We ran MS2 on Mg₂RuPtCu₄ (No. 139) and found that its density of electronic states g(E) within roughly 0.2 eV on either side of the Fermi level is 0.354 states/eV per atom, its near-EF spin polarization is -5.36 % and its maximum site-projected spin moment is 0.900 Bohr magnetons.

When Na2HgSnCl6 (R3) is calculated with r2SCAN (remark: without LO-TO splitting), the highest Γ-point phonon frequency is 233 1/cm.

When RbKCsRhH₆ (No. 156) is calculated with PET-OMAD-S (machine-learned potential) (remark: without LO-TO splitting), the highest Γ-point phonon frequency is 1817 1/cm.

We ran HSE06 on WRuNi₂ (No. 119) and found that its density of electronic states g(E) within roughly 0.2 eV on either side of the Fermi level is 0.476 states/eV per atom and its Fermi-surface average of vF is 4.868 10⁵ m/s.

When In₄PN₂Sb (No. 6) is calculated with LDA (remark: doubtful: it includes the strain energy of another functional's geometry), the formation energy from the elements is 0.00 eV atom⁻¹.

We ran HSE06 on Ag₈SF₆ (No. 148) and found that its theoretical band-gap energy is 1.21 eV.

We ran r2SCAN on CaZnO₂ (No. 123) and found that its density ρ is 4.663 g/cc, its mean NN distance is 2.111 angstrom, its lattice parameter a is 3.948 angstrom, its c is 3.141 angstrom and its average Zn-site bond length (4 nearest neighbors) is 1.974 angstrom.

We ran SevenNet-l3i5 (machine-learned potential) on Na₂SnZrSe₂S₂ (No. 10) and found that its formation energy from the elements is -1.10 eV atom⁻¹.

We ran PET-OMat-S (machine-learned potential) on TiMoCAs (No. 187) (remark: without LO-TO splitting) and found that its highest Γ-point phonon frequency is 615 1/cm.

When RbBrF₂ (No. 194) is calculated with LDA (remark: without LO-TO splitting), the highest Γ-point phonon frequency is 528 1/cm.

We ran LC-ωPBE on Al₅As₃O₃ (No. 25) and found that its theoretical smallest valence-to-conduction band gap at the same k-point is 5.272 eV.

We ran r2SCAN on LiTaOsSn (No. 216) and found that its formation energy from the elements is -0.36 eV atom⁻¹.

We ran M06-SX on ordered Si₀.₅Ge₀.₅ (No. 187) (at 3 GPa) and found that its theoretical smallest valence-to-conduction band gap at the same k-point is 1.325 eV.

We ran r2SCAN+SOC on AgInTe2 (I-42d) and found that its theoretical band-gap energy is 0.36 eV. Experimentally, it has a band gap of 0.95 eV (chalcopyrite).

We ran r2SCAN on Sc₂WB₆ (No. 191) and found that its formation energy from the elements is -0.82 eV atom⁻¹.

When Li₂CaSe₂ (No. 164) is calculated with PBEsol on HSE06 bands with spin–orbit coupling, the directionally averaged electron mobility at 300 K is 27.29 cm²/(V s), the electron mobility (⊥ c, 300 K) is 34.09 cm²/(V s), the c-axis electron mobility at 300 K is 13.69 cm²/(V s), the directionally averaged hole mobility at 300 K is 29.92 cm²/(V s), the hole mobility within the (001) plane at 300 K is 32.15 cm²/(V s) and the 300 K hole mobility along the crystallographic c axis is 25.47 cm²/(V s).

When ordered Mg₀.₂₅Zn₀.₇₅Se (No. 115) is calculated with SevenNet-l3i5 (machine-learned potential), the min. optical phonon freq. at Γ (imag. as negative) is 49.67 1/cm.

When Pb₂CdSeSTe (No. 8) is calculated with r2SCAN, the formation energy from the elements is -0.59 eV atom⁻¹.

When BaN₆ (No. 70) is calculated with HSE06, the theoretical smallest valence-to-conduction band gap at the same k-point is 5.086 eV.

We ran r2SCAN on RbSnH₂ (No. 5) (in the RbGeH₂ lattice) and found that its mean NN distance is 2.039 angstrom and its average Sn-site bond length (2 nearest neighbors) is 1.789 angstrom.

We ran revTPSS on Nb3C2P (P63/mmc) and found that its density of electronic states g(E) within roughly 0.4 eV on either side of the Fermi level is 0.444 states/eV per atom.

We ran MACE-MPA-0+D3(BJ) (machine-learned potential) on Sr₃SiO (No. 74) and found that its volume per atom is 24.8 A^3/atom. In experiments on Sr3SiO (Pnma), the volume is 25.54 Å³/atom (diffraction).

We ran N12 on TiW₂O₈ (No. 164) (remark: doubtful: it includes the strain energy of another functional's geometry) and found that its formation energy from the elements is -2.28 eV atom⁻¹.

When zircon-type ScVO₄ (No. 141) is calculated with r2SCAN, the aggregate shear-wave velocity VS is 3.724 km/s and the Debye temperature derived from elastic moduli is 547.9 K.

We ran PBEsol on HfZrGe (No. 129) and found that its density of electronic states g(E) within roughly 0.2 eV on either side of the Fermi level is 0.584 states/eV per atom, its modulus of rigidity (Hill average) is 61.00 GPa, its aggregate Young's modulus Y (VRH) is 158.1 GPa, its C11 is 165.6 GPa, its C12 is 122.1 GPa and its C13 is 76.69 GPa.

When In₃Ga₄SbAs₆ (No. 8) is calculated with GFN1-xTB (tight binding), the volume per atom is 25.1 A^3/atom.

When Li₂CuAsS₄ (No. 121) is calculated with LDA (remark: without LO-TO splitting), the highest Γ-point phonon frequency is 445 1/cm.

We ran r2SCAN on Fr₂ZnF₄ (No. 139) and found that its formation energy from the elements is -2.78 eV atom⁻¹.

We ran PBEsol on Zr₄GaO₂S (No. 187) (remark: without LO-TO splitting) and found that its highest Γ-point phonon frequency is 428 1/cm.

We ran SevenNet-l3i5 (machine-learned potential) on Ag₂ZnTiTe₄ (No. 82) (remark: without LO-TO splitting) and found that its highest Γ-point phonon frequency is 257 1/cm.

We ran LDA on HfTaV₂C₄ (No. 65) (remark: doubtful: it includes the strain energy of another functional's geometry) and found that its formation energy from the elements is -0.63 eV atom⁻¹.

When YGa₂AlN₄ (No. 25) (in the ScGa₂AlN₄ lattice) is calculated with r2SCAN, the static k value is 10.5.